Calculated properties

Formula; Symmetry; Case; Method; Remark; Result; measured
F2 Ge4 K1 Mg2 Na1 O10; C2/m; -; DFT-PBEsol; doubtful; orientationally averaged effective hole mass (harmonic average) 3.113 m₀; -
Cd5BeS4Se2; Pmm2; -; DFT-r2SCAN; -; conduction-band effective mass 0.16 m₀; -
As1 In6 P2 Sb3; P3m1; -; vdW-DF-cx; doubtful: it includes the strain energy of another functional's geometry; enthalpy of formation -0.05 eV/atom; -
Pt3 Rh1; P4/mmm; -; DFT-r2SCAN; -; ρλ figure of merit for c-axis transport 4.557 10⁻¹⁶ Ω m²; -
Rh1 Ti2 V1; P4/mmm; -; PET-OMat-S (machine-learned potential); without LO-TO splitting; highest Γ-point phonon frequency 288 cm⁻¹; -
Cr2 Ti1 W1; Fm-3m; -; DFT (LDA); -; bulk elastic modulus 253 GPa; -
Cs2 F4 K1 Tl1; Cm; -; r2SCAN-L; -; atomic volume 24.3 Å3/atom; -
TiSi2-type RuAl2; -; -; PBEsol+DMFT; -; calculated energy gap 0.00 eV; band gap 0.3 eV (polycrystal, 95% dense, Arrhenius fit of resistivity above 500 K)
HfWGeSi3; P4mm; -; BEEF-vdW; -; atomic volume 15.2 Å3/atom; -
TiFeCoSi; F-43m; -0.75% biaxial strain in the (001) plane; LAK; -; magnetic moment per atom 0.25 μB/atom; unstrained TiFeCoSi (F-43m): saturation moment per atom 0.3108 μB (magnetometry)
Ba9 Se2 Te1; C2/m; -; DFT-PBEsol; -; "theoretical density 4.086 g/cc; avg. NN distance r_NN 3.554 Å; a 7.803 Å; b-axis lattice constant 13.51 Å; c-axis lattice parameter 12.01 Å; β angle of the conventional unit cell 102.4 °"; -
Ba6 S2 Se1 Te3; C2; -; DFT-PBEsol; -; "theoretical density 5.017 g/cc; avg. NN distance r_NN 3.251 Å; a 8.191 Å; b-axis lattice constant 14.19 Å; c-axis lattice parameter 8.185 Å; β angle of the conventional unit cell 110.0 °"; -